Calculated properties

Calculations on Mo₂Ti₃N₅ (R3̄m) with PET-OMat-S (machine-learned potential) yield a B0 of 294 GPa.
Calculations on Hf2Ta3WC6 (C2) with SevenNet-l3i5 (machine-learned potential) yield a B0 of 284 GPa.
Calculations on LaTiO2S (P4/mmm) with PET-OMat-S (machine-learned potential) yield a B0 of 135 GPa.
With LDA, we obtain for wurtzite AlN (P63mc) a B0 of 205 GPa. As measured, it has a bulk modulus of 200 GPa (polycrystal, ultrasonic).
With GFN1-xTB (tight binding), we obtain for ordered Sc₀.₂₅Ga₀.₇₅N (Pm3̄m) a B0 of 90 GPa.
With PET-OMat-S (machine-learned potential), we obtain for ordered PdSi₀.₂₅Ge₀.₇₅ (Pm) a B0 of 127 GPa.
Calculations on TlKI₂ (P3̄m1) with r²SCAN yield a B0 of 14 GPa.
Calculations on Co₅RuTaAl (Pmm2) with MACE-MPA-0 (machine-learned potential) yield a B0 of 199 GPa.
With PBEsol, we obtain for Heusler MnNi2Ge (Fm-3m) a B0 of 186 GPa.
With PET-MAD-S 1.6 (machine-learned potential), we obtain for HgCdMgS₃ (P3m1) a B0 of 57 GPa.
With MACE-MPA-0 (machine-learned potential), we obtain for NbIr₂RhO₈ (Imm2) a B0 of 233 GPa.
With PBEsol, we obtain for ordered MgS₀.₅Te₀.₅ (P3m1) a B0 of 44 GPa.
Calculations on Sn₃HfSe₈ (Pmmm) with SevenNet-l3i5 (machine-learned potential) (remark: doubtful: it relaxed to a cell whose proportions differ from the given one's by over 8%) yield a B0 of 46 GPa.
With SevenNet-0 (machine-learned potential), we obtain for cubic rubidium cadmium fluoride a B0 of 54 GPa. Experimentally, it has a bulk modulus of 61.4 GPa (cubic perovskite, 298 K, adiabatic, from single-crystal elastic constants, ultrasonic pulse).
With LDA, we obtain for MoNaS₃ (Pm3̄m) a B0 of 97 GPa.
Calculations on ordered YIn₀.₅Ga₀.₅S₃ (P6̄m2) with MACE-MPA-0 (machine-learned potential) yield a B0 of 67 GPa.
With PET-OMat-S (machine-learned potential), we obtain for ordered Hf₀.₆Ti₀.₄N (Immm) a B0 of 253 GPa.
Calculations on Al6P5N (P31m) with PET-OMAD-S (machine-learned potential) yield a B0 of 94 GPa.
With MACE-MPA-0 (machine-learned potential), we obtain for Zn₃CdMg₂O₆ (P3m1) a B0 of 114 GPa.
Calculations on VNb2CN2 (P-6m2) with MACE-MPA-0 (machine-learned potential) yield a B0 of 286 GPa.
With SevenNet-l3i5+D3(BJ) (machine-learned potential), we obtain for LiBiCl4 (C2/m) a B0 of 14 GPa.
With MACE-MPA-0 (machine-learned potential), we obtain for W3Hf4MoSi8 (Pm) (remark: doubtful: it relaxed to a cell whose proportions differ from the given one's by over 8%) a B0 of 186 GPa.
With SevenNet-0 (machine-learned potential), we obtain for MoSnLi₂O₆ (R3̄) a B0 of 121 GPa.
With MACE-MPA-0 (machine-learned potential), we obtain for CoCdPt₂O₄ (P2/m) a B0 of 129 GPa.
Calculations on CoMn₃O₄ (R3̄m) with MACE-MPA-0 (machine-learned potential) yield a B0 of 171 GPa.
Calculations on Sc2PCl3 (P4/mmm) with PBE yield a B0 of 61 GPa.
With SevenNet-l3i5 (machine-learned potential), we obtain for ordered Ta₀.₅Nb₀.₅ (Cmmm) (same cell size and shape as TaMo) a B0 of 234 GPa.
Calculations on ordered InSe₀.₅S₀.₅ (P6̄m2) with LDA yield a B0 of 35 GPa.
With SevenNet-l3i5 (machine-learned potential), we obtain for ordered Hf₀.₅Zr₀.₅NbO₄ (C222) a B0 of 169 GPa.
With PET-MAD-S 1.6 (machine-learned potential), we obtain for Al₂NP (P3m1) a B0 of 123 GPa.
Calculations on In₂LiAgPt₄ (P4/mmm) with PET-OMat-S (machine-learned potential) yield a B0 of 138 GPa.
With PBE, we obtain for ordered RuGe₀.₂₅Si₀.₇₅ (R3) a B0 of 197 GPa.